Simulation summary

BAs (F-43m), on the lattice of BP / PBEsol (remark: without LO-TO splitting) / highest phonon wavenumber at q = 0 (without LO–TO splitting): 819 1/cm [experimental value: unstrained BAs (zinc blende, F-43m): highest zone-centre phonon = 698 cm⁻¹ (single crystal, 294 K, Raman spectroscopy)]